C12H10Cl2ZnN2O4 in P-1 by HSE06+D3(BJ) => computed band gap 3.65 eV
ZnV$_{2}$O$_{6}$ in #5, uniaxial strain ∥ [100]: -2% by optB86b-vdW => computed band gap 2.51 eV [observed: ZnV2O6 (C2): optical gap 2.09 eV (from a Tauc plot for an indirect gap, at an unstated temperature, by diffuse reflectance, on a powder)]
BaCa$_{2}$MgSnSiO$_{8}$ in #143 by HSE06 => computed band gap 4.98 eV
PSF$_{3}$ in #31, at a pressure of 8 GPa by r²SCAN+D3(BJ) => computed band gap 5.28 eV
Cu2ZnGeS3Te in P1, at 2 GPa by HSE06 => computed band gap 1.09 eV
TiMo$_{3}$Se$_{2}$Te$_{6}$ in #156, lattice parameters set to ZrMo$_{3}$Se$_{2}$Te$_{6}$ values by HSE06 => computed band gap 0.00 eV
SnGeO$_{3}$ in #11 by LC-ωPBE => computed band gap 7.81 eV
NaLa$_{2}$TaO$_{6}$ in #14, (001)-plane biaxial strain: -0.5% by HSE06 => computed band gap 5.74 eV
rock salt InN, (001) biaxial strain, ε$_{∥}$ = -2.4%, ε$_{⊥}$ = 0 by LDA => computed band gap 0.33 eV [observed: unstrained InN (phase not stated): band gap 0.7 eV (typical value)]
Pb$_{2}$Cd$_{2}$SnSe$_{5}$ in #2, at a pressure of 2 GPa by HSE12s => computed band gap 0.79 eV
CoCuAuNi$_{2}$ in #99 by HISS => computed band gap 0.00 eV
RbCaVI$_{2}$Cl$_{4}$ in #5, opposite spins on successive (001) layers by HSE06 => computed band gap 2.67 eV
Bi6S2Te7 in C2/m, -1.5% biaxial strain in the (100) plane by GW (G0W0 from r²SCAN) => computed band gap 0.73 eV
B4NP2As in Pmm2 by HSEsol => computed band gap 0.19 eV
Au2HgSiSSe3 in Cm by PBEsol => computed band gap 0.42 eV
Cu$_{2}$SnSiCl$_{12}$ in #2 by HSE06 => computed band gap 2.08 eV